- AlGaIn2N4 (No. 44): PBEsol volume per atom 13 Å³/atom
- TaHf2S2Se4 (No. 156), -1.6% uniaxial strain along [0001]: r2SCAN+rVV10 volume per atom 23 Å³/atom
- Bi2GeO5 (No. 36), -2.4% uniaxial strain along [010]: r2SCAN volume per atom 14 Å³/atom; vs experiment: unstrained Bi2GeO5 (Cmc21): volume = 14.46 Å³/atom (diffraction)
- PbHg5S2Te4 (P3m1): PET-OMat-S (machine-learned potential) volume per atom 35 Å³/atom
- KAgHgS2 (P-1): PBEsol volume per atom 26 Å³/atom
- AlInS3 (No. 161): MACE-MPA-0 (machine-learned potential) volume per atom 20 Å³/atom
- W3MoO12 (I4mm): r2SCAN volume per atom 14 Å³/atom
- C22H12N2O2S (P-1): rVV10 volume per atom 10 Å³/atom; vs experiment: volume = 10.21 Å³/atom (173 K, diffraction)
- NiIr8 (No. 139): PET-OMat-S (machine-learned potential) volume per atom 14 Å³/atom
- NbHgI4 (C2/m): rev-vdW-DF2 volume per atom 37 Å³/atom
- CsAsO2 (P3121): PBEsol volume per atom 21 Å³/atom
- PdTe5 (No. 65): PBEsol volume per atom 28 Å³/atom